| Compound | Space group | observed | Functional | Average volume per atom [Å³/atom] |
|---|---|---|---|---|
| Cu2 Ni1 Sr1 | R-3m | - | r²SCAN | 19.0 |
| 1T-TiSSe | P3m1 | - | r²SCAN+D3(BJ) | 20.4 |
| Mn4 Nb1 P2 | P42/mnm | - | PBEsol | 11.5 |
| Al1 Cd11 Fe2 | Cm | - | MACE-MPA-0 (machine-learned potential) | 20.6 |
| S4 Sn1 Ta1 | C2/m | - | rVV10 | 22.7 |
| As3 Bi1 Se6 | P21/m | - | PET-MAD-S 1.6 (machine-learned potential) | 27.4 |
| Hg3 Se2 Te1 | Cmc21 | - | HSE06 | 31.5 |
| Al3 Ir2 La1 | Cmcm | - | PBEsol | 18.1 |
| Cs1 P2 S7 V1 | C2 | volume = 24.78 Å³/atom (293 K, diffraction) | PBEsol | 24.9 |
| Cu1 Pt3 | P4/mmm | - | r²SCAN | 14.4 |
| Cl1 Ni1 O3 Sr2 | P4/nmm | - | MACE-MPA-0 (machine-learned potential) | 16.4 |
| Cd2 Mg1 O4 Zn1 | C2/m | - | r²SCAN | 11.2 |